Within DFT-r2SCAN, Sc₃Cu in Immm is found to have a calculated electronic band gap of 0.0 eV. Pd3Au2In4 in C2/m was studied in DFT-r2SCAN, where its Pd 4d PDOS per atom integrated over occupied states equals 9.4, its occupied Pd 4d band centre relative to E_F equals -3.16 eV, its Au 5d PDOS per atom integrated over occupied states equals 9.6, its occupied Au 5d band centre relative to E_F equals -4.91 eV, its In 5s PDOS per atom integrated over occupied states equals 1.2 and its occupied In 5s band centre relative to E_F equals -5.86 eV. Within DFT-r2SCAN, cubic Sc₃In is found to have an atomic volume of 23 Å³/atom. Experiment gives Sc3In (P63/mmc) a volume of 23.13 Å³/atom (diffraction). Within r2SCAN+rVV10, Ca₂AgSb in P4/mmm is found to have a principal EFG component V_zz at the Ca site of 0.49 ×10²¹ V/m², an asymmetry parameter η of the Ca EFG tensor of 0.88, a magnitude of e²qQ/h at the Ca site of 0.482 MHz, a position of the highest-frequency peak in the calcium NQR spectrum of 0.095 MHz, a principal EFG component V_zz at the Ag site of -4.63 ×10²¹ V/m² and an asymmetry parameter η of the Ag EFG tensor of 0.00.